{"compound": "cubic strontium boride", "space_group": "Pm-3m", "method": "PBE+D3", "formation energy [eV/atom]": -0.47, "expt.": "formation enthalpy -50.4 kcal/mol (298 K)"}
{"compound": "B2 LuIr", "method": "r2SCAN+rVV10, corrected for spin-orbit coupling", "formation energy [eV/atom]": -1.00, "expt.": "formation enthalpy -0.886 eV/atom (298 K, high temperature calorimetry)"}
{"compound": "gamma'-molybdenum monocarbide", "space_group": "P6_3/mmc", "method": "PBE0", "formation energy [eV/atom]": 0.14, "expt.": "MoC (phase not stated): formation enthalpy -0.148 eV/atom (298.15 K)"}
{"compound": "tetragonal spinel lithium zinc niobate", "space_group": "P4_322", "method": "B3LYP", "formation energy [eV/atom]": -2.52}
{"compound": "FeB-type manganese monoboride", "method": "BLYP", "formation energy [eV/atom]": -0.36, "expt.": "formation enthalpy -75.3 kJ/mol (orthorhombic, 298.15 K)"}
{"compound": "zinc-blende BP", "space_group": "F-43m", "method": "r2SCAN+D4", "formation energy [eV/atom]": -0.50, "expt.": "formation enthalpy -29 kcal/mol (cubic, 295 K, from violet phosphorus)"}
{"compound": "alpha-sodium vanadium trioxide", "method": "PBE+D3", "formation energy [eV/atom]": -2.32, "expt.": "formation enthalpy -1145.8 kJ/mol (298 K)"}
{"compound": "hexagonal Pr3Ga3Ge2O10S3", "space_group": "P-62c", "method": "DFT-r2SCAN", "formation energy [eV/atom]": -2.34}
{"compound": "monoclinic selenium(IV) chloride", "space_group": "C2/c", "method": "revPBE", "remark": "it relaxed far from the starting structure", "formation energy [eV/atom]": -0.32, "expt.": "formation enthalpy -188.3 kJ/mol, or -0.3903 eV/atom (298 K)"}
{"compound": "orthorhombic RuGa2", "space_group": "Fddd", "method": "RPBE", "formation energy [eV/atom]": -0.37, "expt.": "formation enthalpy -123 kJ/mol (give or take 0.017, by direct synthesis calorimetry)"}
{"compound": "Sc5Pb3", "space_group": "P63/mcm", "method": "MS2", "formation energy [eV/atom]": -0.55, "expt.": "formation enthalpy -490 kJ/mol (give or take 0.03, by direct synthesis calorimetry)"}
{"compound": "monoclinic LiSrBO3", "space_group": "P2_1/c", "method": "DFT-PBE", "formation energy [eV/atom]": -2.65}